DFT results

[HSE06 hybrid DFT] SnGa₄As₂Se in I4̄2m: volume = 25 Å³/atom
[MS-PBEl] GdCu2In in Fm-3m: volume = 18 Å³/atom; vs measured: volume = 18.31 Å³/atom (diffraction)
[HSE06 hybrid DFT] SnTi₅ in Cmmm: volume = 18 Å³/atom
[PET-OMat-S (machine-learned potential)] ZrMgN₂ in R3̄m, -1% biaxial strain in the (0001) plane: volume = 11 Å³/atom
[r2SCAN-L] Zr3NbAg2 in P4/mmm: volume = 20 Å³/atom
[PET-OMat-S (machine-learned potential)] niobium monosulfide in P6̄m2: volume = 16 Å³/atom; vs measured: volume = 15.55 Å³/atom (diffraction)
[rMS-RPBEl] Au₅Ta in P4/mmm: volume = 17 Å³/atom
[DFT (PBEsol)] CoRhMnSi in F4̄3m: volume = 12 Å³/atom
[HSE06 hybrid DFT] Zn₂CdMg₂S₅ in I4̄m2: volume = 22 Å³/atom
[HSE06 hybrid DFT] GaFe₃ in Immm, -1% uniaxial strain along [010]: volume = 13 Å³/atom; vs measured: unstrained GaFe3 (Pm-3m): volume = 12.45 Å³/atom (diffraction)
[DFT-LDA] InAl₂P₃ in P6₃22, -3.6% biaxial strain in the (10-10) plane: volume = 17 Å³/atom
[rVV10] CaSrBr₄ in P2/m: volume = 34 Å³/atom
[LC-ωPBE] MnLiCsTe₂ in I4̄m2 (remark: not the ground state): volume = 32 Å³/atom
[r2SCAN+SOC] Pt₅Ge in P1̄: volume = 15 Å³/atom
[PET-MAD-S 1.6 (machine-learned potential)] LaRhPoO6 in P312: volume = 14 Å³/atom
[HSE06 hybrid DFT] Sc₂O in P6₃mc: volume = 16 Å³/atom
[r2SCAN meta-GGA] PbIrNb in F4̄3m: volume = 21 Å³/atom
[DFT (PBEsol)] Be₄Se₃O in P4̄3m, -1% uniaxial strain along [110]: volume = 14 Å³/atom
[r2SCAN meta-GGA] CrMo₂W in F4̄3m, -0.75% biaxial strain in the (001) plane: volume = 15 Å³/atom
[DFT (PBEsol)] BAlAs2 in Pmm2, -1.5% biaxial strain in the (001) plane: volume = 17 Å³/atom
[r2SCAN meta-GGA] CoFeNbSi in F4̄3m: volume = 12 Å³/atom
[DFT (PBEsol)] CaSr₃N₂F₂ in R3̄m: volume = 18 Å³/atom
[MACE-MPA-0 (machine-learned potential)] AgCuAl3 in I4mm: volume = 15 Å³/atom
[r2SCAN meta-GGA] NbAgRb₂O₄ in I4̄2m: volume = 21 Å³/atom
[PBEsol+D3] GaInP₂ in Cmmm, at 6 GPa: volume = 22 Å³/atom
[DFT (PBEsol)] AlScN₂ in P4̄m2, at 6 GPa: volume = 12 Å³/atom
[DFT (PBEsol)] pseudobrookite-type magnesium dititanate: volume = 11 Å³/atom; vs measured: volume = 11.37 Å³/atom (diffraction)
[DFT (PBEsol)] CaGe₄O₉ in C2: volume = 12 Å³/atom
[PET-MAD-S 1.6 (machine-learned potential)] Al₅PtCu₄ in P4/mmm: volume = 13 Å³/atom
[HSE06 hybrid DFT] Pt₂SeS in Fmmm: volume = 20 Å³/atom
[vdW-DF2] barium hexafluorostannate in R3̄m: volume = 16 Å³/atom
[PBEsol+D3(BJ)] CH4 in I-43m: volume = 9 Å³/atom